Simulation summary

## ScTiPbN (P-3m1)
SCAN+rVV10 results
average volume per atom: 16.1 Å³ per atom

## Ag4Cu3Al (I4/mmm), +2.4% uniaxial strain along [001]
EAM (force field) results
average volume per atom: 15.4 Å³ per atom

## Rb2AgBiBr6 (Fm-3m), +2% uniaxial strain along [111]
r2SCAN meta-GGA results
average volume per atom: 36.1 Å³ per atom

## rhombohedral Al5N2P2Sb (R3m, #160)
DFT (PBEsol) results
average volume per atom: 17.1 Å³ per atom

## GaAl3SbAs3 (P3m1)
DFT (PBEsol) results
average volume per atom: 24.4 Å³ per atom

## tetragonal CuEuSH (P4/nmm, #129)
SevenNet-l3i5 (machine-learned potential) results
average volume per atom: 16.0 Å³ per atom

## tetragonal magnesium orthogermanate (Mg2GeO4) (I-42d, #122), (001) biaxial strain, ε = +1.5%
HSE06 hybrid DFT results
average volume per atom: 12.3 Å³ per atom
measured: unstrained Mg2GeO4 (Fd-3m): volume 10.01 Å³/atom (diffraction)

## trigonal W3NbS7Se (P3m1, #156), under 2 GPa pressure
rev-vdW-DF2 results
average volume per atom: 17.9 Å³ per atom